DFT results

We ran r²SCAN on Tc2FeBe3 [P63/mmc] and found that its max. atomic moment is 2.12 μB, its magnetization is 0.00 T, its magnitude of the spin polarisation of the Fermi-level density of states is 0.0 % and its ferromagnetic stabilization energy relative to the lowest competing magnetic order is -166 meV per magnetic atom.

When beryllium carbonate (BeCO3) [Cc, #9] is calculated with HSE06, the E_form is -1.89 eV/atom. Measurements on BeCO3 (phase not stated) find a formation enthalpy of -245 kcal/mol (298.15 K).

When cesium tetrabromopalladate (Cs2PdBr4) [C2/m, #12] is calculated with r²SCAN, the volume is 41.4 Å3/atom.

We ran r2SCAN+rVV10 on KAu3Se2 [P-3m1] and found that its volume is 26.9 Å3/atom.

When Tl2ZnSnSe4 [I-42m, #121] is calculated with HSEsol, the net magnetic moment μ is 0.00 μB/atom.

We ran PBE on Nb2VAu [Ama2] and found that its computed band gap is 0.00 eV.

When Zr2VH6 [P4/nmm, #129] is calculated with r²SCAN, the theoretical density is 5.45 g/cm^3, the energy relative to the most stable decomposition products is 30 meV atom⁻¹, the cohesion energy is 3.83 eV/atom and the Fermi-level density of states is 0.20 per eV per atom.

We ran r2SCAN+rVV10 on RbSc2O3F [P21/m, #11] and found that its computed band gap is 4.53 eV.

When RbMgBr3 [P4/mbm, #127] is calculated with r²SCAN, the E_form is -1.82 eV/atom.

We ran r²SCAN on Cu3PO4 [R3c] and found that its theoretical density is 5.20 g/cm^3, its energy relative to the most stable decomposition products is 125 meV atom⁻¹ and its cohesion energy is 4.53 eV/atom.

We ran HSE06 on KMn2H5 [P-62m, #189] and found that its average altermagnetic spin splitting (HSE06) is 0.000 eV.

We ran PBEsol+DMFT at 600 K with a fixed double counting, paramagnetic on LuCr2Al4 [I4/mmm, #139] (double counting: fixed, kelvin: 600) and found that its Eg (DMFT, paramagnetic) is 0.0 eV, its DFT+DMFT mass enhancement factor is 2.1, its coefficient of the T-linear electronic heat capacity per formula unit in DMFT is 29.3 mJ/(mol K²), its max. long-lived local moment mz (DMFT, PM phase) is 1.1 μB and its largest instantaneous local magnetic moment along one axis from DMFT is 2.40 μB.

When LaMn6GaGe5 [Cm, #8] is calculated with r²SCAN, the net magnetic moment μ is 0.00 μB/atom.

We ran HSE06 on CaTaO2N [P1] and found that its volume is 13.2 Å3/atom.

When CaAl2ThO6 [Pmn21, #31] is calculated with PBE, the E_form is -3.23 eV/atom.

We ran HSEsol on Rb2AgP3S9 [P1, #1] and found that its volume is 29.2 Å3/atom.

We ran r2SCAN+rVV10 on TlBe2F5 [R3] and found that its E_form is -3.11 eV/atom.

When NiFeVO4 [Imma, #74] is calculated with r²SCAN, the theoretical density is 5.33 g/cm^3 and the cohesion energy is 5.55 eV/atom.

We ran r²SCAN on Tl4TbTe5 [R-3m, #166] (remark: 4f moments left out) and found that its net magnetic moment μ is 0.00 μB/atom.

When As3OS5I [P-1] is calculated with r2SCAN+D4, the theoretical density is 3.15 g/cm^3 and the energy relative to the most stable decomposition products is 119 meV atom⁻¹.

When CsLiAs2O6 [P1] is calculated with an optimally tuned hybrid (PBE-based), the tuned fraction of short-range exact exchange is 31.4 % and the ⟨r²⟩ − ⟨r⟩² of the Wannier function used for tuning is 1.17 Å².

When FeO(OH) [Pca21] is calculated with r²SCAN, the volume is 8.3 Å3/atom. As measured, FeO(OH) (Cmc21) has a volume of 9.31 Å³/atom (diffraction).

We ran r2SCANh on Lu3Sb5O12 [I-43m, #217] and found that its net magnetic moment μ is 0.00 μB/atom.

We ran r2SCAN+rVV10 on Gd4BiO4Cl [Cmmm, #65] and found that its net magnetic moment μ is 0.00 μB/atom.